First-principles data

Ga5P3As2 (I-4m2), (100) surface, 7.9 Å film by PBE -> mean nearest-neighbour distance 2.384 angstrom, distance between the top and bottom atomic planes of the slab 6.704 angstrom, minimum interatomic distance 2.349 angstrom
CaPbB4C4 (I422) by PBEsol -> G_H 75.11 GPa, E_Hill 189.2 GPa, highest zone-center phonon frequency of the computed cell 1295 cm-1, Poisson's ratio (Voigt–Reuss–Hill average) 0.259, polycrystalline longitudinal sound velocity 6.918 km/s, S-wave velocity of the polycrystalline material 3.943 km/s
rhombohedral ScLaH4 (R-3m), neutral lanthanum-site vacancy, cell size N_atoms = 24 by PBE -> average outward relaxation of the first-neighbor shell around the defect 0.113 angstrom, maximum host-atom displacement 0.259 angstrom
fcc titanium(001), film 6.2 angstroms in thickness by WC -> N(E) within ~0.2 eV of E_F 2.346 states/eV per atom
trigonal Ag8O3F (P-3m1) by r²SCAN -> N(E) within ~0.4 eV of E_F 0.419 states/eV per atom, enthalpy of mixing ΔH_mix from the P-3m1 end members Ag2F and Ag2O -7.777 meV atom⁻¹
orthorhombic NbW2VS8 (Pmm2) by PBE+D3(BJ) -> N(E) within ~0.4 eV of E_F 0.334 states/eV per atom, spin polarization near E_F -10.95 %, largest local spin magnetic moment μ_spin 0.566 Bohr magnetons
RbCd4As3 (R-3m), (11-20) surface, 6.7 Å film by PBE (remark: doubtful) -> N(E) within ~0.2 eV of E_F 0.133 states/eV per atom
tetragonal Ti2HfN3(110) (I4/mmm), film 8.7 angstroms in thickness by WC (remark: doubtful: it includes the strain energy of another functional's geometry) -> surface formation energy 1.66 J/m^2
beta-gallium oxide(100) (C2/m), film 12.1 angstroms in thickness by MACE-MPA-0 (machine-learned potential) -> surface formation energy 0.44 J/m^2
cubic Al3Cu (Pm-3m) by PBE -> N(E) within ~0.2 eV of E_F 0.351 states/eV per atom, avg. Fermi velocity v_F 12.80 10⁵ m/s
B3 aluminum phosphide(110), film 5.8 angstroms in thickness by PBEsol -> ionisation energy 5.59 eV
alpha-germanium telluride(11-20) (R3m), film 4.2 angstroms in thickness by PBE -> computed band gap E_g 0.53 eV [measured: bulk GeTe (distorted rock salt, R3m): band gap 0.6 eV]
Sr3HfNb2O9 (Cmmm) by r²SCAN -> heat of formation -3.32 eV per atom
Ta4N4SeS3 (I4mm) by PET-OMat-S (machine-learned potential) -> atomic volume 13.2 Å³ per atom
monoclinic Mo3Co3W2 (C2) by PBEsol -> heat of formation 0.19 eV per atom
orthorhombic FeCuSrO3(010) (Amm2), film 5.9 angstroms in thickness by rigid-ion Morse (force field) -> surface formation energy 1.47 J/m^2